DFT results

L12 TaCo3, uniaxial [001] strain of +1% by r²SCAN => mean atomic volume 11.7 Å³/atom [lab value: unstrained TaCo3 (Pm-3m): volume = 12.36 Å³/atom (diffraction)]
tetragonal Sc2PC2 in I4/mmm by AM05 => average DOS within approximately ±0.2 eV of the Fermi level 0.289 states/eV per atom
Pt, at 5 GPa by GGA-PBEsol => mean atomic volume 14.8 Å³/atom [lab value: Pt (Fm-3m) at ambient pressure: volume = 15.08 Å³/atom (diffraction)]
Nb2CS MAX phase in P63/mmc by r²SCAN => ΔH_f -0.98 eV per atom